DFT results

Pd5In (space group #12) / optB88-vdW / density of states within about 0.2 eV of the Fermi level 0.871 states/eV per atom
VW3N5 (space group #8) / DFT-r2SCAN / density of states within about 0.2 eV of the Fermi level 0.449 states/eV per atom
L12 Mn3Ge (space group #221), (111) biaxial strain, ε∥ = +1.6%, ε⊥ = 0 / LAK / density of states within about 0.2 eV of the Fermi level 0.993 states/eV per atom / mean Fermi velocity 3.161 10⁵ m/s / spin polarisation near the Fermi level -34.18 % / largest spin moment on one atom 3.509 μB; vs expt.: unstrained Mn3Ge (Pm-3m): ordered moment = 0.87 μB (powder, for Mn, saturation magnetisation per Mn)
HfVSeTe3 (space group #6) / rVV10 / density of states within about 0.2 eV of the Fermi level 0.496 states/eV per atom / spin polarisation near the Fermi level 62.42 % / shear modulus (Hill average) 18.19 GPa / Young's modulus (Hill average) 46.29 GPa / largest spin moment on one atom 1.500 μB / Poisson's ratio (Hill average) 0.272
VRuCoNi (space group #47) / PBEsol+SOC / density of states within about 0.2 eV of the Fermi level 0.944 states/eV per atom / largest spin moment on one atom 0.792 μB / largest orbital moment on one atom, in size 0.042 μB
Ca2ZnIn2 (space group #12) / SG4 / density of states within about 0.2 eV of the Fermi level 0.564 states/eV per atom
FePd8 (space group I4/mmm) / DFT-PBEsol / density of states within about 0.2 eV of the Fermi level 1.018 states/eV per atom / spin polarisation near the Fermi level -21.68 % / largest spin moment on one atom 3.286 μB
Y2Zn2Cd (space group #127), in the Y2Zn2In lattice / HSEsol (remark: doubtful) / density of states within about 0.2 eV of the Fermi level 0.744 states/eV per atom